[rev-vdW-DF2] BaSnF4 (P4/nmm), on the lattice of PbSnF4: calculated minimum direct energy gap = 3.436 eV
[GGA-PBEsol] CdSnO3 (C2/m), -3.6% biaxial strain in the (001) plane: calculated minimum direct energy gap = 0.427 eV; vs measured: unstrained CdSnO3 (Pnma): band gap 3.0 eV (powder)
[GLLB-SC] AlGa2N3 (P3m1), P = 6 GPa: calculated minimum direct energy gap = 4.126 eV; vs measured: AlGa2N3 (alloy, P63mc): band gap 4.09 eV (film, photoluminescence peak)
[PBE0@PBE] Zr2PbBaO6 (P4/mmm): calculated minimum direct energy gap = 5.534 eV
[HSE] Ti3HfO8 (Cmmm), under biaxial strain of +3% in the (100) plane: calculated minimum direct energy gap = 3.476 eV
[HSE06@PBE] Al4ZnMgO8 (F-43m): calculated minimum direct energy gap = 6.139 eV
[GGA-PBE] GaSc3N4 (Pmmm), using the Sc3InN4 cell parameters: calculated minimum direct energy gap = 0.596 eV
[GGA-PBEsol] GaRhLi2O4 (P-3m1): calculated minimum direct energy gap = 0.520 eV
[GGA-PBEsol] RbLaO2 (R-3m), P = 10 GPa: calculated minimum direct energy gap = 1.466 eV
[GGA-PBE] Ga4ZnCdO8 (F-43m), -3.6% (110) biaxial strain, out-of-plane dimension fixed: calculated minimum direct energy gap = 2.394 eV
[GW (G0W0@PBE)] wurtzite GaP (P63mc), -1% uniaxial strain along [11-20]: calculated minimum direct energy gap = 2.176 eV; vs measured: GaP (P63mc): band gap 2.19 eV (nanostructure, film, 10 K, photoluminescence excitation)
[r²SCAN] omeiite (OsAs2) (Pnnm): calculated minimum direct energy gap = 1.097 eV
[HSE] cesium tin trichloride (Pm-3m), using the CsSnBr3 cell parameters: calculated minimum direct energy gap = 2.084 eV; vs measured: unstrained CsSnCl3 (cubic perovskite, Pm-3m): band gap 2.83 eV (powder, 300 K, UV-visible diffuse reflectance)
[rev-vdW-DF2] phosphorus(V) fluoride (P63/mmc): calculated minimum direct energy gap = 7.007 eV
[GGA-PBE] Al4Ga4NP7 (Cm): calculated minimum direct energy gap = 0.282 eV
[HSE06+D3(BJ)-ATM] Ti3CaBa2O9 (Cmmm), under +2.4% shear between [001] and [100]: calculated minimum direct energy gap = 3.337 eV
[GGA-PBEsol] zirconium orthosilicate (Cmmm), using the TiSiO4 cell parameters: calculated minimum direct energy gap = 1.192 eV
[GGA-PBE] Ti3ZrO8 (P-4m2), under uniaxial strain of +1.5% in the [001] direction: calculated minimum direct energy gap = 2.260 eV
[GGA-PBEsol] GeScSbSe4 (I-4m2), under uniaxial strain of +2.4% in the [001] direction (remark: doubtful: the gap is so narrow that the bands may be crossed or inverted): calculated minimum direct energy gap = 0.106 eV
[HSE06@PBE] zinc metastannate (R3c): calculated minimum direct energy gap = 2.764 eV; vs measured: band gap 3.4 eV
[HSE06@PBE] NbTa3O10 (Pmm2): calculated minimum direct energy gap = 4.282 eV
[GGA-PBEsol] phenacite-type germanium(IV) nitride, under biaxial strain of +1% in the (0001) plane: calculated minimum direct energy gap = 1.460 eV
[GGA-PBE] InGaAl2O6 (R3): calculated minimum direct energy gap = 2.909 eV
[HSE06@PBE] Ta3NbN4O4 (Cm), +3% biaxial strain in the (001) plane: calculated minimum direct energy gap = 3.472 eV
[HSE06@PBE] BeBrCl (Ima2), under uniaxial strain of -1% in the [001] direction: calculated minimum direct energy gap = 7.054 eV
[r²SCAN] AlGa3P3As (Cm), +3% (001) biaxial strain, out-of-plane dimension fixed: calculated minimum direct energy gap = 1.339 eV
[HSE06@PBE] Na2TeO3 (Pma2), +1.5% uniaxial strain along [100]: calculated minimum direct energy gap = 4.419 eV
[PBE+U] TiGeO4 (Pmn21): calculated minimum direct energy gap = 1.750 eV
[GW (G0W0@PBEsol)] ZrTiO4 (Cmmm), +2% biaxial strain in the (001) plane, other dimensions held: calculated minimum direct energy gap = 3.601 eV; vs measured: unstrained ZrTiO4 (alloy, Pbcn): band gap 3.65 eV (diffuse reflectance at room temperature)
[HSE] Pb2SSe (P3m1): calculated minimum direct energy gap = 1.852 eV; vs measured: PbS0.5Se0.5 (alloy, Fm-3m): band gap 0.33 eV (300 K)
[GW (G0W0@PBE)] ScGaN2 (P3m1): calculated minimum direct energy gap = 3.205 eV
[AM05] HfZrCa2O6 (P4/mmm): calculated minimum direct energy gap = 3.505 eV